Computed values

We ran HSEsol on Ga2AlN3 [P63mc] and found that its calculated band-gap energy is 3.81 eV. In the lab, Ga2AlN3 (alloy, P63mc) shows a band gap of 4.09 eV (film, photoluminescence peak). We ran DFT-PBEsol on Pb1 S4 Sc2 [Pnma] (+1.2% biaxial strain parallel to (001)) and found that its calculated band-gap energy is 1.51 eV. We ran GW (G0W0@PBEsol) on Ca3 Cd1 O4 [Cmmm] (-1% uniaxial strain parallel to [100]) and found that its calculated band-gap energy is 4.21 eV. When N8 Pb1 Si5 [R-3m] ((0001) in-plane biaxial strain of +4.5%, no out-of-plane cell relaxation) is calculated with DFT (LDA), the calculated band-gap energy is 0.62 eV. When 4H-silicon carbide [P63mc] (+1.5% biaxial strain parallel to (0001)) is calculated with GW (G0W0@PBE), the calculated band-gap energy is 3.00 eV. Measurements on unstrained SiC (4H, P63mc) find a band gap of 3.26 eV (below 5 K). We ran HSE06@PBE on Ca2GaTaO6 [I4/m] (on the lattice of Sr2GaTaO6) and found that its calculated band-gap energy is 5.79 eV. We ran rSCAN on Al3 As1 N1 P1 [P3m1] and found that its calculated band-gap energy is 0.00 eV. We ran HSEsol on vanadium disulfide (VS2) [P-3m1] (keeping the SnS2 lattice) and found that its calculated band-gap energy is 0.00 eV.